Calculated properties

A disordered solid solution of LaCuxAl1−xO3 (x = 0.875) (R-3c) was studied in r2SCAN, where its volume equals 11.4 Å³/atom.

GdPSeS3 (P2_1/m) was studied in r2SCAN+rVV10, where its volume equals 24.0 Å³/atom.

Within r2SCAN, a disordered solid solution of Hf2Ge0.75Si0.25 (I4/mcm) is found to have a volume of 19.0 Å³/atom.

Zr5S8 (R-3m) was studied in r2SCAN, where its volume equals 21.1 Å³/atom.

Within r2SCAN, Mo2N (molybdenum nitride) (Pmmn) is found to have a volume of 11.9 Å³/atom. In experiments on Mo2N (I41/amd), the volume is 11.76 Å³/atom (diffraction).

Within r2SCAN+rVV10, C5H7AgO2 (P2_1/c) is found to have a volume of 8.7 Å³/atom.

A disordered solid solution of (ScxLu1−x)2O3 (x = 0.625) (Ia-3) was studied in r2SCAN, where its volume equals 12.6 Å³/atom.

BaSrAu intermetallic (C2/m) was studied in r2SCAN+rVV10, where its volume equals 37.7 Å³/atom.

Within r2SCAN, ZrVP (Pnma) is found to have a volume of 15.3 Å³/atom. As measured, it has a volume of 15.39 Å³/atom (diffraction).

Within r2SCAN+U+rVV10, MnC2O6 (R-3) is found to have a volume of 10.0 Å³/atom. When MnC2O6 (C2/c) is measured, the volume is 14.68 Å³/atom (diffraction).

Na8Ga2O7 (sodium gallium oxide) (P2_1/c) was studied in r2SCAN, where its volume equals 13.1 Å³/atom. In experiments on Na8Ga2O7 (P21/c), the volume is 13.38 Å³/atom (diffraction).

Hf2Ti2N3 (hafnium titanium nitride) (C2/m) was studied in r2SCAN, where its volume equals 12.0 Å³/atom.

Within r2SCAN+rVV10, C6H6Cl2KNO3S (P2_1/c) is found to have a volume of 12.3 Å³/atom. As measured, it has a volume of 13.06 Å³/atom (293 K, diffraction).

Within r2SCAN, a disordered solid solution of Ti2In0.5Ga0.5N (P6_3/mmc) is found to have a volume of 13.6 Å³/atom.

Within r2SCAN, Zr6C3O2 (C2/m) is found to have a volume of 13.8 Å³/atom.

Within r2SCAN, a disordered solid solution of ScxIn1−xN (x = 0.877) (Fm-3m) is found to have a volume of 11.5 Å³/atom.

Within r2SCAN, 6H-perovskite Ru2BiBa3O9 is found to have a volume of 15.1 Å³/atom. As measured, it has a volume of 15.02 Å³/atom (293 K, diffraction).

Within r2SCAN, a disordered solid solution of VxSc1−xB2 (x = 0.75) (P6/mmm) is found to have a volume of 8.2 Å³/atom.

A disordered solid solution of InxAl1−xAs (x = 0.244) (F-43m) was studied in r2SCAN+rVV10, where its volume equals 23.9 Å³/atom.

Within r2SCAN+rVV10, BaSr3Ir intermetallic (Cmc2_1) is found to have a volume of 45.5 Å³/atom.

A disordered solid solution of YSi1−xCox (x = 0.75) (Cmcm) was studied in r2SCAN, where its volume equals 21.3 Å³/atom.

A disordered solid solution of Hf2Ge0.75Ga0.25 (I4/mcm) was studied in r2SCAN, where its volume equals 19.3 Å³/atom.

Li15Ta16O48 (lithium tantalum oxide) (R3) was studied in r2SCAN, where its volume equals 10.7 Å³/atom.

Sr2FeReO6 (strontium iron rhenium oxide) (C2/m) was studied in r2SCAN+U, where its volume equals 12.4 Å³/atom.

Within r2SCAN+rVV10, GeS (Cmcm) is found to have a volume of 20.1 Å³/atom. In the lab, GeS (Pnma) shows a volume of 20.48 Å³/atom (diffraction).

W17O47 (tungsten oxide) (P2/m) was studied in r2SCAN, where its volume equals 13.4 Å³/atom. In experiments on it, the volume is 13.41 Å³/atom (diffraction).

SrMg2As2 (strontium magnesium arsenide) (P-3m1) was studied in r2SCAN+rVV10, where its volume equals 24.8 Å³/atom.

Within r2SCAN, Sr2ZnN2 (I4/mmm) is found to have a volume of 19.0 Å³/atom. In the lab, Sr2ZnN2 (I4/mmm) shows a volume of 19.24 Å³/atom (diffraction).

Within r2SCAN, Ba2MgMoO6 (barium magnesium molybdenum oxide) (Fm-3m) is found to have a volume of 13.3 Å³/atom.

Within r2SCAN, a disordered solid solution of Cu2CdSi0.5Ge0.5S4 (Pmn2_1) is found to have a volume of 19.4 Å³/atom.

Within r2SCAN, oP10-CrB4 is found to have a volume of 7.3 Å³/atom. In the lab, CrB4 (Immm) shows a volume of 7.48 Å³/atom (293 K, diffraction).

A random alloy of SrAlIn3 (I4/mmm) was studied in r2SCAN, where its volume equals 27.3 Å³/atom.